PBE0@PBE gives ZrSiC₂ (112̄0) (space group #160) (slab thickness = 9.9 Å) a valence band maximum below the vacuum level of 4.34 eV.
PET-OMat-S (machine-learned potential) gives a neutral Pt(Ga) center in Zr₆PtGa₂ (space group #189) (27-atom cell, chemical potentials of the pure elements) an energy of formation of -0.37 eV.
r²SCAN predicts that a Bi(Si) center (site 5 of 5) in HfSi₅N₈ (space group #6) (1-in-15 replacement) has a calculated max. energy gap near E_F of 1.460 eV and a calculated E_gap (HOMO-LUMO) of 0.568 eV.
HSE06@PBE gives 4H-SnS₂ a calculated bandgap of 1.91 eV. Measurements on it find a band gap of 2.22 eV (4-layer polytype, optical absorption).